compound  space group  system  method  remark  net magnetic moment μ [Bohr magnetons per atom]  observed
Mg2CeLa  Fm-3m, No. 225  +1% (001) biaxial strain  DFT-PBEsol  -  0.23  -
CrSb2  Fdd2, No. 43  -3% (010) biaxial strain  DFT (LDA)  -  0.00  unstrained CrSb2 (I4/mcm): saturation moment per atom = 0.4 μB (saturation moment)
Li2MgMn3O8  R-3m  -2.4% biaxial strain in the (0001) plane  LAK  -  0.64  Li2MgMn3O8 (P4332): net moment = 0.643 μB/atom (roughly, at 1.8 K, by magnetisation measurements, on a polycrystal)
Y2Mn2O7  Fd-3m, No. 227  ferromagnetic (001) planes stacked antiferromagnetically  LDA+U  -  0.00  Y2Mn2O7 (Fd-3m): saturation moment per atom = 0.4818 μB (powder, 5 K, magnetization versus field)
Cs6Ni2O5  C2/m  -  DFT-r2SCAN  -  0.00  -
PdCrO2  C2/m, No. 12  -0.75% (010) biaxial strain  DFT-PBE  -  0.00  -
MnPt6Ni5  P4/mmm, No. 123  under biaxial strain of +2% in the (001) plane, other dimensions fixed  DFT-PBE  -  0.83  -
Hf3Mo2CrN6  P3m1  -  PW91  not the ground state  0.18  -